First-principles data

Q: What does vdW-DF2 give for AlCo6Rh (P-6m2)?
A: The theoretical energy band gap is 0.00 eV.

Task: estimate the DFT (LDA) result for C2H2Cl4 (P2_1/c).
Answer: theoretical E_g^dir 4.961 eV

Q: What does HISS give for TiSiGe (Amm2) (+1.5% biaxial strain in the (010) plane, other dimensions held)?
A: The density of states within about 0.2 eV of the Fermi energy is 0.157 states/eV per atom, the E_strain is 6.797 meV atom⁻¹ and the average in-plane stress (tensile positive) is 4.763 GPa.

Q: What does GW (G0W0@HSE06) give for Bi4Pt4Ti3 (I-42m) (+2% isotropic strain within the (100) plane)?
A: The theoretical energy band gap is 0.61 eV.

Task: estimate the DFT-HSE06 result for Ca2MgS3 (P-3m1).
Answer: theoretical energy band gap 3.51 eV

Task: estimate the DFT-PBEsol result for L10 CoPt.
Answer: volume 12.9 Å³/atom
When it is measured, the volume is 13.34 Å³/atom (diffraction).

Q: What does DFT-r2SCAN give for Ba4Hf3O12Ti (Amm2) (remark: doubtful)?
A: The hole effective mass (harmonic mean over directions) is 1.306 m0.

Q: What does PET-OMat-S (machine-learned potential) give for AgAl5Co2Ni2 (Amm2)?
A: The lowest ω_opt(Γ) (< 0 if imaginary) is 45.37 cm⁻¹.

Q: What does PET-OMat-S (machine-learned potential) give for AgIn4Ta5 (P4/mmm)?
A: The volume is 19.3 Å³/atom.

Q: What does MACE-MPA-0 (machine-learned potential) give for FeMg6Ge2 (P-62m)?
A: The volume is 18.9 Å³/atom.

Task: estimate the evGW@r2SCAN result for Bi2PbS4 (R-3m).
Answer: theoretical E_g^dir 1.267 eV

Task: estimate the MACE-MPA-0 (machine-learned potential) result for Cl6InNa2Sc (R3) (under uniaxial strain of +2.25% in the [1-100] direction).
Answer: volume 28.6 Å³/atom